Simulation summary

GFN1-xTB (tight binding) run on Al3PAs2 (space group P3m1), -1.2% biaxial strain in the (0001) plane finished: E_strain = 2.817 meV per atom, average of the two in-plane principal stresses (tension taken as positive) = -1.783 GPa
DFT-LDA run on GeSi3C3Sn (space group P3m1), under 4 GPa finished: volume = 13.2 A^3/atom
DFT (PBEsol) run on FeIr2Sn3 (space group Cmmm), at the lattice parameters of FeCo2Sn3 finished: magnetic moment per atom = 0.25 Bohr magnetons per atom
DFT (PBEsol) run on tetragonal CsO2 (space group I4/mmm), +1% biaxial strain in the (001) plane finished: density of states within about 0.2 eV of the Fermi energy = 2.187 states/eV per atom, Fermi velocity averaged over the Fermi surface = 1.011 10⁵ m/s, E_strain = 0.716 meV per atom, average of the two in-plane principal stresses (tension taken as positive) = 0.517 GPa
PW91 run on La3Ta2N3O4 (space group I-4m2), -1.5% strain applied along the [110] axis finished: calculated band gap E_g = 0.00 eV
DFT (PBEsol) run on CuO (space group Fm-3m), at 8 GPa finished: unit-cell edge length a = 4.126 angstrom, ρ_calc = 7.523 g/cm3, mean nearest-neighbour (NN) spacing = 2.063 angstrom, minimum first-shell coordination distance d_min of O = 2.063 angstrom, longest O bond length in the first coordination shell = 2.063 angstrom, relative change in volume ΔV/V_0 = -3.516 %; vs measured: CuO (monoclinic, C2/c) at ambient pressure: density 6.45 g/cm³ (293 K)
SevenNet-l3i5 (machine-learned potential) run on InBiOTe (space group P4/nmm) finished: min. optical phonon freq. at Γ (imag. as negative) = -51.06 cm^-1
SevenNet-0 (machine-learned potential) run on CaMnFeP2 (space group I-4m2) finished: formation energy from the elements = -0.83 eV atom⁻¹
MACE-MPA-0 (machine-learned potential) run on ScGaN2 (space group P4/mmm) finished: total energy with respect to the Fd-3m-ordered phase = 56.92 meV per atom
HSE06 hybrid DFT run on SrSc2TiO6 (space group R32) finished: calculated band gap E_g = 3.60 eV
DFT (PBE) run on TaCu (space group R-3m) finished: formation energy from the elements = 0.27 eV atom⁻¹
WC run on Y2O3 (space group R-3c) finished: conduction-band effective mass = 0.48 m₀
PET-OMAD-S (machine-learned potential) run on TaHfN (space group P4/nmm) finished: elastic modulus C44 = 54.89 GPa, Poisson's ratio ν_H in the Hill approximation = 0.325, longitudinal wave velocity of the polycrystalline aggregate = 4.341 km s⁻¹, isotropic aggregate V_S = 2.210 km s⁻¹, θ_D^el = 304.9 K
DFT-LDA run on Sb4Se3Te3 (space group Pm), -2% strain applied along the [100] axis finished: E_strain = 1.185 meV per atom, uniaxial stress σ (positive in tension) = -0.641 GPa
PBEsol+U run on orthorhombic perovskite LaCrO3, alternating spin-up and spin-down (010) planes finished: magnetic moment per atom = 0.00 Bohr magnetons per atom
DFT (PBE) run on zinc-blende CdS (space group F-43m) (remark: without LO-TO splitting) finished: top zone-centre optical mode = 216 cm^-1; vs measured: CdS (F-43m): highest zone-centre phonon 246 cm⁻¹ (film, 4.1 nm, 100 K, in situ resonant Raman)
PBE+D3(BJ) run on ZnO (space group P42/mnm) (remark: doubtful) finished: ε_s = 9.9; vs measured: ZnO (P63mc): static permittivity 8.8 (longitudinal-mode transducer)
optB88-vdW run on TiAsCl (space group P3m1), +3% biaxial strain in the (0001) plane finished: min. optical phonon freq. at Γ (imag. as negative) = 112.9 cm^-1
DFT (PBEsol) run on KH2PO3S (space group Cm) finished: formation energy from the elements = -1.60 eV atom⁻¹
LAK run on hexagonal WC (space group P-6m2) finished: density of states within about 0.2 eV of the Fermi energy = 0.117 states/eV per atom
DFT (PBE) run on RuFeTe2Se2 (space group P2/m) (remark: doubtful; without LO-TO splitting) finished: top zone-centre optical mode = 288 cm^-1
DFT (PBE) run on Zr2Ti3N5 (space group R-3m), (0001) biaxial strain, ε = -0.5% finished: out-of-plane strain ε_⊥ for the (0001) orientation = 0.400 %
SevenNet-0 (machine-learned potential) run on ScPb2TaO6 (space group Pmm2), -1% strain applied along the [100] axis finished: E_strain = 0.700 meV per atom, uniaxial stress σ (positive in tension) = -1.489 GPa
DFT (PBEsol) run on FeB (space group Pnma), -3% strain applied along the [100] axis finished: longest Fe bond length in the first coordination shell = 2.121 angstrom, mean transverse normal strain = 1.142 %